Calculated properties

PBEsol predicts that trigonal ordered CdS0.75Te0.25 (P3m1, no. 156) (-3.6% biaxial strain in the (0001) plane, other dimensions held) has a lowest optical phonon at the zone centre (negative if imaginary) of 11.70 cm⁻¹. PBEsol gives orthorhombic ordered Mg0.2Cd0.2Hg0.6S (Imm2, no. 44) a volume of 24.6 Å³/atom. PBE predicts that Si3CO8 (C2/m) has a hole mass (harmonic mean over directions) of 1.586 m_e. SevenNet-l3i5 (machine-learned potential) gives NiCu2Zn (P4/mmm) a volume of 11.9 Å³/atom. Experimentally, it has a volume of 12.01 Å³/atom (diffraction). LDA gives monoclinic Bi2Sn2Au3 (Cm, no. 8) (at 9 GPa) a volume of 22.0 Å³/atom. PBE predicts that orthorhombic PtCo3Fe4 (Cmmm, no. 65) (-1% uniaxial strain along [010]) has a longest distance from Co to its first shell of neighbours of 2.494 Å and a mean transverse strain of 0.457 %. r2SCAN+rVV10 predicts that triclinic NaH2As3O9 (P-1, no. 2) has a mean electron effective mass of 0.51 m_e. PBEsol predicts that cubic TcW3 (Pm-3n, no. 223) has a density of states within about 0.2 eV of the Fermi level of 0.858 states/eV per atom. GW (G0W0 from PBE) gives LaB3O6 (C2) (remark: doubtful) a theoretical band gap of 9.98 eV. PBEsol gives orthorhombic ZrGe (Cmcm, no. 63) a volume of 18.7 Å³/atom. PET-OMat-S (machine-learned potential) gives ZrO2 (P42/nmc) (+2% uniaxial strain along [110], other dimensions held) an energy relative to the unstrained cell of 5.933 meV/atom and a uniaxial stress, positive in tension of 8.115 GPa. PET-MAD-S 1.6 (machine-learned potential) predicts that orthorhombic GeSi3C3Sn (Pmm2, no. 25) (-1.5% uniaxial strain along [100]) has an energy relative to the unstrained cell of 2.485 meV/atom and a uniaxial stress, positive in tension of -4.120 GPa. PET-OMat-S (machine-learned potential) gives hexagonal WN (P-6m2, no. 187) (-1% uniaxial strain along [1-100]) a lowest optical phonon at the zone centre (negative if imaginary) of 326.4 cm⁻¹. RPBE+SOC predicts that a sheet of Ti3Se4Te2 has a theoretical band gap of 0.00 eV. MACE-MPA-0 (machine-learned potential) gives monoclinic NbTaLaYO8 (P2, no. 3) a bulk modulus of 137 GPa. PBEsol gives cubic NbSnCaLiO6 (F-43m, no. 216) a theoretical band gap of 3.49 eV. PET-OMat-S (machine-learned potential) gives layered perovskite MnRb2F4 (-0.75% biaxial strain in the (001) plane) a volume of 18.5 Å³/atom. PET-OMAD-S (machine-learned potential) predicts that beta-quartz SiO2 (+1.2% biaxial strain in the (0001) plane) has an energy relative to the unstrained cell of 1.718 meV/atom and a mean in-plane stress, positive in tension of 1.656 GPa. PET-MAD-S 1.6 (machine-learned potential) gives W3Mo2N5 (P-6m2) a volume of 10.1 Å³/atom. PBE+D3(BJ) gives monoclinic AsAl2BN4 (Cm, no. 8) a hole mass (harmonic mean over directions) of 1.009 m_e. MACE-MPA-0 (machine-learned potential) gives tetragonal ordered InP0.5As0.5 (P-4m2, no. 115) (remark: without LO-TO splitting) a highest zone-center phonon frequency of 288 cm-1. PET-OMat-S (machine-learned potential) gives hexagonal GeO2 (at 5 GPa) a volume of 12.8 Å³/atom. Measurements on GeO2 (P3221) at ambient pressure find a volume of 13.53 Å³/atom (diffraction). SCAN predicts that cubic Ni (Fm-3m, no. 225) (+1.6% uniaxial strain along [001]) has a volume of 10.4 Å³/atom. Experiment gives unstrained Ni (Fm-3m) a volume of 10.94 Å³/atom (diffraction). PBE gives AgPd6AuSn4 (P-3m1) a lattice constant a of 4.624 Å, a lattice constant c of 11.55 Å, a density of 11.01 g/cm³, a mean distance to the nearest neighbour of 2.765 Å, a shortest distance from Ag to its first shell of neighbours of 2.875 Å and a longest distance from Ag to its first shell of neighbours of 3.151 Å.